DFT results

Calculations on Ni3Ag3Sn2 (P4mm) (at 10 GPa) with DFT (PBE) yield a cell length a of 3.135 Å, a unit-cell parameter c of 12.25 Å, a D_calc of 10.17 g/cm^3 and a mean nearest-neighbour (NN) spacing of 2.648 Å.
Calculations on a two-dimensional (2D) nanosheet of SnSSe with DFT (PBE) yield a cell length a of 3.787 Å, a b lattice parameter of 6.545 Å, a mean nearest-neighbour (NN) spacing of 2.643 Å and a thickness excluding van der Waals radii of 3.241 Å.
Calculations on In5Cu2 (I4/mmm, #139) (at 2 GPa) with DFT (PBE) yield a cell length a of 3.258 Å, a unit-cell parameter c of 27.92 Å, a D_calc of 7.856 g/cm^3, a mean nearest-neighbour (NN) spacing of 2.957 Å, a shortest In nearest-neighbour distance of 2.827 Å and a distance from indium to the furthest atom in its first coordination sphere of 3.380 Å.
Calculations on ordered Cd0.5Zn0.5O (P3m1, #156) (+4.5% biaxial strain in the (0001) plane) with DFT (r2SCAN) yield a cell length a of 3.548 Å, a unit-cell parameter c of 10.67 Å, a D_calc of 5.987 g/cm^3, a mean nearest-neighbour (NN) spacing of 2.057 Å, a shortest Zn nearest-neighbour distance of 1.962 Å and a distance from zinc to the furthest atom in its first coordination sphere of 2.093 Å.
Calculations on SiC (P-6m2) (+2.4% biaxial strain in the (0001) plane) with rev-vdW-DF2 yield a cell length a of 3.172 Å, a unit-cell parameter c of 6.605 Å, a D_calc of 2.314 g/cm^3, a mean nearest-neighbour (NN) spacing of 1.831 Å, a shortest C nearest-neighbour distance of 1.831 Å and a distance from carbon to the furthest atom in its first coordination sphere of 1.831 Å. In the lab, unstrained SiC (trigonal) shows a density of 3217 kg/m³ (293 K).
Calculations on ordered Sc0.6In0.4N (C2/m, #12) with DFT (PBE) yield a cell length a of 10.69 Å, a b lattice parameter of 3.261 Å, a unit-cell parameter c of 7.957 Å, a D_calc of 5.972 g/cm^3, a mean nearest-neighbour (NN) spacing of 2.254 Å and an angle β between the conventional lattice vectors a and c of 119.4 deg.
With DFT (PBE), we obtain for Hg10FeBa3 (Pmm2, #25) a cell length a of 7.529 Å, a b lattice parameter of 17.37 Å and a unit-cell parameter c of 6.292 Å.
Calculations on ScBiO3 (P4mm, #99) with DFT (PBEsol) yield a cell length a of 3.802 Å, a unit-cell parameter c of 4.905 Å, a D_calc of 7.071 g/cm^3, a mean nearest-neighbour (NN) spacing of 2.053 Å and a smallest separation between any bismuth atom and another atom of 2.317 Å.
With DFT (PBE), we obtain for Sr2Ni6Au3 (R-3c) a cell length a of 8.112 Å and a unit-cell parameter c of 20.43 Å.
Calculations on MoNb (Cmmm, #65) with DFT (LDA) yield a cell length a of 3.173 Å, a b lattice parameter of 4.527 Å, a unit-cell parameter c of 4.446 Å, a D_calc of 9.822 g/cm^3 and a mean nearest-neighbour (NN) spacing of 2.731 Å.
With DFT (PBE), we obtain for ordered Sn0.5Si0.5O2 (C2, #5) (+1% uniaxial strain along [010]) a cell length a of 9.117 Å, a b lattice parameter of 5.324 Å, a unit-cell parameter c of 9.167 Å, a D_calc of 3.148 g/cm^3, a mean nearest-neighbour (NN) spacing of 1.768 Å and a shortest Sn nearest-neighbour distance of 1.950 Å.
With PBE+U, we obtain for Cu3Co3WO8 (R-3m) a cell length a of 6.172 Å and a unit-cell parameter c of 15.27 Å.
With PBE+D3(BJ), we obtain for MoW2S3Se3 (Cm, #8) (-0.8% biaxial strain in the (001) plane) a cell length a of 12.49 Å, a b lattice parameter of 3.193 Å, a unit-cell parameter c of 9.687 Å, a D_calc of 8.014 g/cm^3, a mean nearest-neighbour (NN) spacing of 2.442 Å and a shortest Se nearest-neighbour distance of 2.520 Å.
With DFT (PBEsol), we obtain for Li2HOI (Pnma, #62) a cell length a of 10.38 Å, a b lattice parameter of 5.554 Å, a unit-cell parameter c of 6.476 Å, a D_calc of 2.809 g/cm^3 and a mean nearest-neighbour (NN) spacing of 1.679 Å. When it is measured, a = 10.339, b = 5.567, c = 6.643 Å (diffraction, on the paper's own axes).
Calculations on CsCl-type AlPd (at 10 GPa) with DFT (r2SCAN) yield a cell length a of 2.999 Å, a D_calc of 8.210 g/cm^3, a mean nearest-neighbour (NN) spacing of 2.597 Å, a shortest Pd nearest-neighbour distance of 2.597 Å, a distance from palladium to the furthest atom in its first coordination sphere of 2.597 Å and a volume change of -5.026 %. In experiments on AlPd (CsCl type, Pm-3m) at ambient pressure, a = 3.05 Å. In experiments on AlPd (cubic, Pm-3m) at ambient pressure, the density is 7.812 g/cm³ (phase stable above 1128 K, X-ray).
With DFT (r2SCAN), we obtain for PtCs2C2 (P-3m1, #164) a cell length a of 5.703 Å, a unit-cell parameter c of 5.213 Å, a D_calc of 5.485 g/cm^3, a mean nearest-neighbour (NN) spacing of 2.236 Å, a shortest C nearest-neighbour distance of 1.269 Å and a distance from carbon to the furthest atom in its first coordination sphere of 1.269 Å. Experimentally, it has a = 5.63, c = 5.229 Å (diffraction).
Calculations on PdSe2 (Pa-3) with rVV10 yield a cell length a of 6.336 Å, a D_calc of 6.903 g/cm^3 and a mean nearest-neighbour (NN) spacing of 2.527 Å. In experiments on PdSe2 (distorted pyrite-type orthorhombic, Pbca), the density is 6.77 g/cm³.
With DFT (PBE), we obtain for GaLaO3 (Imma, #74) (-1.5% uniaxial strain along [001]) a cell length a of 5.557 Å, a b lattice parameter of 7.920 Å, a unit-cell parameter c of 5.514 Å, a D_calc of 7.024 g/cm^3, a mean nearest-neighbour (NN) spacing of 2.073 Å and a shortest La nearest-neighbour distance of 2.367 Å. In the lab, unstrained GaLaO3 (perovskite, Pnma) shows a density of 7.208 g/cm³ (from unit-cell volume).
Calculations on CoZnO2 (P-4m2) with DFT (PBEsol) yield a cell length a of 3.157 Å, a unit-cell parameter c of 4.585 Å, a D_calc of 5.681 g/cm^3 and a mean nearest-neighbour (NN) spacing of 1.944 Å.
With DFT (PBEsol), we obtain for InScO3 (P63/mmc) a cell length a of 3.423 Å, a unit-cell parameter c of 12.50 Å, a D_calc of 5.440 g/cm^3, a mean nearest-neighbour (NN) spacing of 2.077 Å, a shortest Sc nearest-neighbour distance of 1.976 Å and a distance from scandium to the furthest atom in its first coordination sphere of 2.105 Å.
Calculations on GeSiN2O (Cm, #8) with DFT (PBE) yield a cell length a of 5.688 Å, a b lattice parameter of 9.199 Å, a unit-cell parameter c of 5.047 Å, a D_calc of 3.640 g/cm^3, a mean nearest-neighbour (NN) spacing of 1.730 Å and an angle β between the conventional lattice vectors a and c of 90.52 deg.
Calculations on ordered GdGe0.5Si0.5 (Amm2, #38) (-0.8% biaxial strain in the (001) plane) with DFT (PBEsol) yield a cell length a of 3.852 Å, a b lattice parameter of 4.236 Å, a unit-cell parameter c of 10.68 Å, a D_calc of 7.912 g/cm^3, a mean nearest-neighbour (NN) spacing of 2.741 Å and a shortest Si nearest-neighbour distance of 2.539 Å.
Calculations on LaYTi2O6 (R32) (at 8 GPa) with DFT (PBE) yield a cell length a of 5.562 Å, a unit-cell parameter c of 13.07 Å, a D_calc of 5.969 g/cm^3, a mean nearest-neighbour (NN) spacing of 2.057 Å and an avg. NN distance at the Ti site (6 neighbors) of 2.000 Å.
Calculations on AgNi2Mn3P3 (Amm2, #38) (-0.8% biaxial strain in the (001) plane) with DFT (PBEsol) yield a cell length a of 3.398 Å, a b lattice parameter of 9.930 Å, a unit-cell parameter c of 6.356 Å, a D_calc of 7.478 g/cm^3, a mean nearest-neighbour (NN) spacing of 2.249 Å and a shortest Ag nearest-neighbour distance of 2.387 Å.